{"formula": "rhombohedral MnTi3Mo2", "sg": "R-3m, rhombohedral", "xc": "r2SCAN+rVV10", "volume [Å³/atom]": 15.1}
{"formula": "Sr2BrClI2", "sg": "Cm", "xc": "rVV10", "volume [Å³/atom]": 39.9}
{"formula": "L12 Ni3Mn", "case": "-1.6% isotropic strain within the (001) plane", "expt.": "unstrained Ni3Mn (Pm-3m): ordered moment = 3.5 μB (for Mn, neutron diffraction)", "xc": "rSCAN", "density of states within about 0.2 eV of the Fermi level [states/eV per atom]": 0.502, "mean Fermi velocity [10⁵ m/s]": 4.526, "spin polarisation near the Fermi level [%]": -25.81, "largest spin moment on one atom [μB]": 3.590}
{"formula": "β-PbO", "case": "+1% biaxial (100) strain at constant perpendicular cell length", "xc": "r2SCAN+rVV10", "lowest optical phonon at the zone centre (negative if imaginary) [cm⁻¹]": 41.75}
{"formula": "fcc Cu", "case": "uniaxial strain ε = +1% along [001]", "xc": "HSE", "density of states within about 0.2 eV of the Fermi level [states/eV per atom]": 0.224, "mean Fermi velocity [10⁵ m/s]": 14.53}
{"formula": "A15 PtCr3", "xc": "GGA-PBEsol", "remark": "without LO-TO splitting", "top optical phonon [cm-1]": 257}
{"formula": "tetragonal ReMo2W", "sg": "P4/mmm, tetragonal", "xc": "HSE", "remark": "doubtful: it includes the strain energy of another functional's geometry", "energy of formation [eV/atom]": 0.03}
{"formula": "GaAlN2", "sg": "R3m", "case": "+1.2% biaxial strain in the (0001) plane", "xc": "CHGNet 0.3.0 (machine-learned potential)", "energy relative to the unstrained cell [meV/atom]": 3.193, "mean in-plane stress, positive in tension [GPa]": 3.640}
{"formula": "Hg4SSe3", "sg": "P3m1", "case": "on the lattice of Cd4SSe3", "xc": "HISS+SOC", "theoretical band gap [eV]": 0.18}
{"formula": "tetragonal InAuHf", "sg": "P4/nmm, tetragonal", "xc": "PET-MAD-S 1.6 (machine-learned potential)", "remark": "without LO-TO splitting", "top optical phonon [cm-1]": 156}
{"formula": "cubic CaNaK2F6", "sg": "Fm-3m, cubic", "case": "external pressure of 6 GPa", "xc": "r²SCAN", "lattice constant a [Å]": 8.408, "density [g/cm³]": 2.853, "mean distance to the nearest neighbour [Å]": 2.258, "mean distance from the K site to its 12 nearest neighbours [Å]": 2.973}
{"formula": "orthorhombic ordered In0.5Ga0.5S", "sg": "Ima2, orthorhombic", "xc": "GGA-PBEsol", "remark": "doubtful: two programs disagree under PBEsol", "volume [Å³/atom]": 23.1}
{"formula": "trigonal AlYN2", "sg": "P3m1, trigonal", "xc": "MS2", "hole mass (harmonic mean over directions) [m_e]": 1.828}
{"formula": "rhombohedral NiBa3O4", "sg": "R-3c, rhombohedral", "case": "uniaxial strain ε = -2.4% along [11-20]", "xc": "HSEsol", "net moment [μB/atom]": 0.25}
{"formula": "WZrS2Se2", "sg": "P3m1", "xc": "PBEsol+SOC", "theoretical band gap [eV]": 0.00}
{"formula": "Ta2Mo3Ni", "sg": "R-3m", "xc": "r²SCAN", "remark": "doubtful", "phonon-limited resistivity at 300 K [μΩ cm]": 78.8}
{"formula": "trigonal W2HfO8", "sg": "P-3m1, trigonal", "xc": "r2SCAN+D3(BJ)", "energy of formation [eV/atom]": -2.67}
{"formula": "cubic Ta3MgC", "sg": "Pm-3m, cubic", "xc": "r²SCAN", "density of states within about 0.2 eV of the Fermi level [states/eV per atom]": 0.977, "Drude plasma energy (mean over directions) [eV]": 3.469, "resistivity times mean free path, ρλ (mean over directions) [10⁻¹⁶ Ω m²]": 11.29}
{"formula": "tetragonal Au4Pt2Ba", "sg": "I4/mmm, tetragonal", "xc": "mBEEF", "energy of formation [eV/atom]": -0.36}
{"formula": "tetragonal NbSrNO2", "sg": "I4cm, tetragonal", "case": "uniaxial strain ε = +1% along [110]", "expt.": "unstrained NbSrNO2 (alloy, I4/mcm): band gap = 1.9 eV (optical absorption edge)", "xc": "r²SCAN", "theoretical smallest direct gap [eV]": 1.811}
{"formula": "Y2LiSb4", "sg": "P-4m2", "xc": "optPBE-vdW", "density of states within about 0.2 eV of the Fermi level [states/eV per atom]": 0.396}
{"formula": "trigonal Au2Ca2PSb", "sg": "P3m1, trigonal", "case": "external pressure of 3 GPa", "xc": "r²SCAN", "density of states within about 0.2 eV of the Fermi level [states/eV per atom]": 0.080}
{"formula": "PtS2Cl6", "sg": "P-1", "case": "at 4 GPa", "xc": "rVV10", "volume [Å³/atom]": 21.8}
{"formula": "PbSb2O6-type CaSb2O6", "sg": "P-31m", "xc": "GGA-PBEsol", "remark": "without LO-TO splitting", "top optical phonon [cm-1]": 639}